First-principles data

When TaTe2 (R-3m) is calculated with PBE+D3(BJ), the computed electronic band gap is 0.00 eV. When TaTe2 (C2/m) is measured, the band gap is 0 eV (metallic, no gap).
We ran DFT (PBEsol) on Mn3Ni3Sn2 (Amm2) (+2.4% biaxial strain in the (001) plane, other dimensions held) and found that its electronic density of states near the Fermi level (within about 0.2 eV) is 0.906 states/eV per atom, its spin polarization ratio near the Fermi energy is -16.10 %, its highest spin magnetic moment among all atomic sites is 2.413 Bohr magnetons, its strain energy E$_{s}$ is 14.45 meV per atom and its mean biaxial stress (tension positive) is 7.028 GPa.
When silver orthothioarsenite (R3c, #161) ((0001) biaxial strain, ε = -2.4%) is calculated with r2SCAN meta-GGA (remark: doubtful), the effective mass of electrons is 0.49 m_e.
When Al$_{5}$ZnCu$_{3}$Mn$_{3}$ (P4mm, #99) (-1.6% [100] uniaxial strain) is calculated with DFT (PBEsol), the atomic volume is 12.7 Å3/atom.
We ran PET-MAD-S 1.6 (machine-learned potential) on α-Ti (P63/mmc) (+1% biaxial strain in the (0001) plane) and found that its atomic volume is 17.7 Å3/atom. In experiments on unstrained Ti (P63/mmc), the volume is 17.64 Å³/atom (diffraction).
We ran DFT (PBEsol) on mu-Co$_{6}$Ta$_{7}$ and found that its electronic density of states near the Fermi level (within about 0.4 eV) is 1.021 states/eV per atom.
When TaSbS$_{5}$ (I4mm, #107) is calculated with MACE-MPA-0 (machine-learned potential), the atomic volume is 35.5 Å3/atom.
When galena (PbS) (Fm-3m) (started as R3m) is calculated with r²SCAN+rVV10, the Hill-averaged shear modulus G$_{H}$ is 33.11 GPa, the polycrystalline Young's modulus (Hill) is 84.05 GPa, the C11 is 148.8 GPa, the C12 is 16.73 GPa, the C44 is 20.04 GPa and the energy relative to the rock-salt phase is 0.00 meV per atom. As measured, it has a shear modulus of 33 GPa (cubic, polycrystal, 293 K), a Young's modulus of 70.2 GPa (300 K, ultrasonic pulse-echo), a C11 of 124 GPa, a C12 of 29.8 GPa (cubic) and a C44 of 23 GPa (300 K).
We ran DFT (PBEsol) on Hf$_{3}$Si$_{3}$N$_{8}$ (R3, #146) (at the lattice parameters of Hf$_{3}$Ge$_{3}$N$_{8}$) (remark: without LO-TO splitting) and found that its highest-frequency Γ mode without LO–TO splitting is 832 1/cm.
We ran EAM (force field) on CuNi$_{4}$Co$_{2}$Fe (Pmm2, #25) and found that its atomic volume is 11.2 Å3/atom.
We ran SevenNet-l3i5 (machine-learned potential) on BiMg$_{2}$ (P6/mmm, #191) (remark: doubtful: it relaxed to a cell whose proportions differ from the given one's by over 8%) and found that its formation enthalpy is 0.03 eV atom⁻¹.
When RuZrC (P$\bar{6}$2m, #189) ((11$\bar{2}$0) biaxial strain, ε = +2.4%) is calculated with BLYP, the atomic volume is 13.8 Å3/atom.